First-principles data

## Co2 V1 (space group Immm)
PET-OMat-S (machine-learned potential) results
lowest optical-branch frequency at the BZ center (negative for an imaginary mode): 145.8 1/cm

## Cs1 I1 O6 Ti1 (space group P312), biaxial ε∥ = -1%, (0001) plane
DFT (PBEsol) results
volume: 17.1 A^3/atom

## Co1 Ta1 (space group Pm-3m), fixed VCo cell
r2SCAN meta-GGA results
electronic density of states near the Fermi level (within about 0.2 eV): 0.358 states/eV per atom
mean carrier speed at the Fermi energy: 5.779 10⁵ m/s
spin polarization ratio near the Fermi energy: 39.54 %
largest on-site spin moment: 1.506 μ_B

## Y2TaNbO8 (space group P2)
SevenNet-0+D3(BJ) (machine-learned potential) results
bulk modulus K: 143 GPa

## In1 O2 Sb1 (space group P63/mmc)
r2SCAN meta-GGA results
density: 6.966 g/cm^3
nearest-neighbor distance averaged over all atoms: 2.221 Å
a: 3.313 Å
c-axis length: 13.47 Å
mean distance between the antimony site and the 2 closest atoms: 2.276 Å

## Pd1 Pt1 Si2 Zr2 (space group P-6m2)
DFT (PBEsol) results
bulk modulus K: 147 GPa

## h-boron nitride, under +1.2% shear between [11-20] and [0001]
rVV10 results
remark: doubtful: differences from other cells or methods may come from unequal k-meshes, smearings or other settings; without LO-TO splitting
maximum zone-center phonon frequency (no LO-TO splitting): 1325 1/cm
measured: unstrained BN (hexagonal, AA' stacking, P63/mmc): highest zone-centre phonon 1366 cm⁻¹ (Raman spectroscopy)

## Cu1 Li1 Sc2 Se4 (space group I-42m)
r2SCAN meta-GGA results
a: 5.924 Å
c-axis length: 11.48 Å
density: 3.928 g/cm^3
nearest-neighbor distance averaged over all atoms: 2.493 Å
minimum distance from Cu to its nearest neighbors: 2.447 Å
longest Cu bond length in the first coordination shell: 2.447 Å

## tetragonal potassium azide, ε_[100] = -1%, uniaxial
DFT-LDA results
volume: 14.6 A^3/atom
measured: unstrained KN3 (I4/mcm): volume 16.62 Å³/atom (diffraction)

## Ag2 C3 Cu1 N3 S1 Se2 (space group Cm)
DFT-LDA results
computed electronic band gap: 1.70 eV

## O3 Pd1 Ra2 (space group Immm)
DFT-LDA results
computed electronic band gap: 0.00 eV

## F6 Pd1 Sr1 (space group Fm-3m)
r²SCAN+D3(BJ) results
volume: 19.8 A^3/atom